Computed values

Crystal, Symmetry, Functional, Theoretical band gap [eV], expt.
AgCrO4, No. 2, r2SCAN+U, 0.60, -
Cu2Al2Se3S, No. 5, HSE06 hybrid DFT, 2.46, -
NaZn2InTe4, No. 121, HSE06 hybrid DFT, 1.84, -
ThO2, No. 225, HSE06 hybrid DFT, 6.13, "band gap 5.4 eV (fluorite (cubic), single crystal, spectroscopic ellipsometry)"
Ba6ThO8, Fm-3m, HSE06 hybrid DFT, 4.07, -
CsAg3Te3, C2/m, r2SCAN meta-GGA, 0.50, -
Sc2AgAl, No. 225, r2SCAN meta-GGA, 0.00, -
K4Bi2O5, No. 2, HSE06 hybrid DFT, 3.69, -